Calculated properties

crystal  space group  functional  E_f [eV per atom]  measured
Ni₇Y₃B₂  P6₃/mmc  DFT-r2SCAN  -0.48  -
Au₂Pd₆Sb  C2/m  DFT-r2SCAN  -0.19  -
Cs5NiAs2  Cmcm  r2SCAN+rVV10  -0.39  -
TiHTeI  R3m  r2SCAN+rVV10  -0.67  -
Cu₃PtZr₄  Pmm2  DFT-r2SCAN  -0.39  -
SrRhAs  P213  DFT-r2SCAN  -1.00  -
ferric arsenate (FeAsO₄)  Pmn2₁  r2SCAN+U  -1.49  FeAsO4 (P21/c): formation enthalpy -899 kJ/mol (298.15 K, calorimetry)
Mo₂FeTlO₈  Pnma  r2SCAN+U  -1.80  -
AuPtBaSb₂  P2₁/m  r2SCAN+rVV10  -0.74  -
Mn3O2F4  C2  r2SCAN+U  -2.53  -
ZnPd₇P₂Te₂  I4/mmm  DFT-r2SCAN  -0.42  -
Cs2KMnI6  P-3m1  r2SCAN+U+rVV10  -1.26  -
Bi₂CeCs₂S₆  C2/m  r2SCAN+rVV10  -1.24  -
MnCd₂MgTe₄  Pmm2  r2SCAN+rVV10  -0.65  -
Ba4AlIr2O10  Cmc21  DFT-r2SCAN  -2.31  -
Pt₂NiFe₅  Pbam  DFT-r2SCAN  -0.20  -